At the r²SCAN level, KBi2NbO6 [C2/m] shows a computed lowest direct band-gap energy E_dir of 3.503 eV.
According to r2SCAN+D3(BJ), WMoSe₄ (tungsten molybdenum selenide) [Pm] has an E_f of -0.7 eV atom⁻¹.
According to HSEsol, the Sr-Ca-Cd compound Sr₄CaCd [P4/mmm] has a V/N of 45 A^3/atom.
At the PBEsol level, the Ta-Ni compound TaNi₇ [Fm-3m] (remark: doubtful) shows a magnetic moment of 0.1 μB/atom.
According to r²SCAN, tetragonal CaWO₄ (remark: doubtful: two programs disagree under PBEsol) has a k at 193 nm of 0.787.
At the SCAN level, WAlGe (tungsten aluminum germanide) [I4mm] shows a V/N of 15 A^3/atom.
According to PBEsol, Cd2Be4Se3Te3 [P3m1] has a V/N of 23 A^3/atom.
According to PBEsol, MoB-type WB ([100] axis strained uniaxially by +4.5%) has a V/N of 10 A^3/atom. Experimentally, unstrained WB (I41/amd) has a volume of 10.27 Å³/atom (diffraction).
At the AM05 level, PbSi5 [Fmm2] (-2% uniaxial strain along [100]) shows a density of states N(E) averaged over approximately EF ± 0.4 eV of 0.147 states/eV per atom.
At the MACE-MPA-0 (machine-learned potential) level, the Ni-Cu compound NiCu₅ [P-3m1] shows a V/N of 12 A^3/atom.
According to SevenNet-0 (machine-learned potential), the V-Ru compound V₃Ru₂ [P4/mmm] ((110)-plane biaxial strain: +2%) has a V/N of 14 A^3/atom.
At the r²SCAN level, Sc₃In₂N₅ (scandium indium nitride) [Immm] ((100)-plane biaxial strain: +3%) shows an energy relative to the unstrained structure of 27.97 meV/atom and a mean biaxial stress (tension positive) of 12.01 GPa.